Calculated properties

With PBEsol, we obtain for Li1 S1 (P63/mmc) a mean atomic volume of 16 A^3/atom.
With r2SCAN+rVV10, we obtain for C1 S2 (Cmce) a direction-averaged hole mass m_h (harmonic mean) of 1.140 m0.
With DD-r2SCANH, we obtain for Cu1 F1 Se1 Sr1 (P4/nmm) a calculated E_gap of 2.8 eV. As measured, Cu1 F1 Se1 Sr1 (P4/nmm) has an optical gap of 2.8 eV (at an unstated temperature, by optical transmission, on a film).
With MACE-MPA-0 (machine-learned potential), we obtain for In2S (C2/m) (remark: doubtful: it relaxed to a cell whose proportions differ from the given one's by over 8%) a ΔH_f of -0.3 eV per atom.
With SOGGA11, we obtain for Bi1 Lu4 P3 (Pm-3m) a bulk elastic modulus of 78 GPa.
With PBEsol, we obtain for IrNi5CuAu (Immm) (remark: doubtful) a net magnetic moment μ of 0.2 μB/atom.
Calculations on C10H10Cl2CdN6O2 (P-1) (under 3 GPa pressure) with r2SCAN+rVV10 yield a calculated E_gap of 2.6 eV.
With SG4, we obtain for Pu1 Rh3 (Pm-3m) a mean atomic volume of 15 A^3/atom. In the lab, it shows a volume of 16.51 Å³/atom (diffraction).